First-principles data

Sc2GaAlO6 (P-6m2, hexagonal), -3.6% (0001) biaxial strain; PBEsol; cell volume per atom: 10.2 A^3/atom
MoSi (P2_13, cubic); PBE; cell volume per atom: 14.5 A^3/atom
VMoC2 (P4/mmm, tetragonal); PBE; cell volume per atom: 9.8 A^3/atom
Cd3PAs (Cmme, orthorhombic); PBE; cell volume per atom: 25.8 A^3/atom
Al2PSb (P3m1, trigonal), -1.5% strain applied along the [11-20] axis; r²SCAN; cell volume per atom: 24.5 A^3/atom
rock-salt lead(II) telluride (Fm-3m, cubic), -1.5% (110) biaxial strain; MACE-MPA-0 (machine-learned potential); cell volume per atom: 34.7 A^3/atom [expt.: unstrained PbTe (Fm-3m): volume = 33.60 Å³/atom (diffraction)]
Zr2Ti3N5 (C2/m, monoclinic), -1.2% strain applied along the [001] axis; SevenNet-l3i5 (machine-learned potential); cell volume per atom: 10.7 A^3/atom
Ti2Sn (P6_3/mmc, hexagonal); revTPSS; cell volume per atom: 17.7 A^3/atom [expt.: volume = 17.81 Å³/atom (diffraction)]
Lu2YN3 (Immm, orthorhombic); PBEsol; cell volume per atom: 13.4 A^3/atom
body-centered tetragonal indium; PET-MAD-S 1.6 (machine-learned potential); cell volume per atom: 26.0 A^3/atom [expt.: volume = 26.14 Å³/atom (diffraction)]
CuAu-ordered InGaSb2 (P-4m2), -1% uniaxial strain along [110]; SCAN; cell volume per atom: 31.5 A^3/atom
Ti2SeS (P-6m2); PBEsol; cell volume per atom: 15.4 A^3/atom
AuNi3 (Pm-3m, cubic); WC; cell volume per atom: 12.3 A^3/atom
1T-tin(IV) selenide; PBE+D3(BJ); cell volume per atom: 25.6 A^3/atom [expt.: volume = 25.73 Å³/atom (diffraction)]
SnSeN2S (I-4m2); WC; cell volume per atom: 16.1 A^3/atom
thenardite (Na2SO4) (Fddd), +3% uniaxial strain along [100]; LDA; cell volume per atom: 12.0 A^3/atom [expt.: unstrained Na2SO4 (Fddd): volume = 12.67 Å³/atom (diffraction)]